Calculated properties

* Bi$_{8}$Se$_{9}$ (space group R$\bar{3}$m, #166): r2SCAN+D4 shear modulus 18 GPa, Young's modulus E 46 GPa
* KCu$_{2}$VSe$_{4}$ (space group Ama2, #40): r2SCAN+rVV10 atomic volume 24.0 Å³/atom; vs measured: volume 24.37 Å³/atom (293 K, diffraction)
* CeSmSi (space group I4/mmm, #139): r2SCAN+rVV10 atomic volume 25.1 Å³/atom
* Ag$_{2}$HgGeSe$_{3}$S (space group Pmn2$_{1}$, #31): r2SCAN+rVV10 atomic volume 25.2 Å³/atom